Computed values

| Compound | Space group | System | Method | Remark | Result | experiment |
|---|---|---|---|---|---|---|
| WMoS2Te2 | #187 | -0.5% biaxial strain parallel to (10-10) | rev-vdW-DF2 | - | cell volume per atom 21.2 Å³/atom | - |
| MgSc2S4 thiospinel | - | I41/amd before relaxation | r2SCAN | - | cell volume per atom 21.7 Å³/atom | volume 21.43 Å³/atom (diffraction) |
| ScYAl2O6 | #146 | - | SevenNet-0 (machine-learned potential) | - | arithmetic mean of the Voigt and Reuss shear moduli 92.80 GPa; VRH Young's modulus 236.1 GPa; elastic constant C11 349.6 GPa; elastic constant C12 155.1 GPa; elastic constant C13 94.14 GPa; elastic constant C33 226.3 GPa | - |
| Mn3SnC | Pm-3m | -2% biaxial strain in the (001) plane | LAK | - | electronic density of states near the Fermi level (within about 0.2 eV) 0.546 states/eV per atom; spin polarisation in the vicinity of the Fermi level -44.82 %; largest atomic spin magnetic moment 3.054 μ_B | unstrained Mn3SnC (cubic antiperovskite, Pm-3m): ordered moment 2.5 μB (for Mn, 6 K, neutron powder diffraction) |
| 3R-MoS2 | #160 | - | PBE0 | - | computed minimum direct band gap 2.999 eV | - |
| LiAlHf2O6 | #25 | - | SevenNet-0 (machine-learned potential) | - | cell volume per atom 13.0 Å³/atom | - |
| ZrSi7C8 | P3m1 | - | RPBE | - | computed minimum direct band gap 0.711 eV | - |
| TaWC | P3m1 | on the lattice of TaNbC | RPBE | - | computed bandgap energy 0.00 eV | - |
| VRuO4 | #65 | - | PBEsol | - | E_form -1.75 eV per atom | - |
| ZrMoP | #189 | +1.6% biaxial strain parallel to (0001) | rSCAN | - | D(EF) 0.384 states/eV per atom | - |
| hexagonal CdTe | - | - | GW (G0W0@PBE) | - | computed bandgap energy 1.20 eV | CdTe (P63mc): band gap 1.47 eV (film, UV-Vis absorption) |
| Pt2LaZn | P4/mmm | - | vdW-DF | - | electronic density of states near the Fermi level (within about 0.2 eV) 0.402 states/eV per atom; Fermi velocity averaged over the Fermi surface 6.390 10⁵ m/s | - |
| Cr3Si-type Nb3Sb | - | -2.4% biaxial strain parallel to (001) | CHGNet 0.3.0 (machine-learned potential) | - | cell volume per atom 18.5 Å³/atom | unstrained Nb3Sb (Pm-3n): volume 18.19 Å³/atom (diffraction) |
| B2Al4AsPSb4 | #156 | - | PET-OMAD-S+D3(BJ) (machine-learned potential) | - | cell volume per atom 22.0 Å³/atom | - |
| CuPt-ordered GaAlAs2 | R3m | - | PET-MAD-S 1.6+D3(BJ) (machine-learned potential) | without LO-TO splitting | maximum zone-center phonon frequency (no LO-TO splitting) 369 1/cm | - |
| SrCaTi2O6 | #121 | -1.2% biaxial strain parallel to (001) | HSE06 | - | computed minimum direct band gap 3.702 eV | - |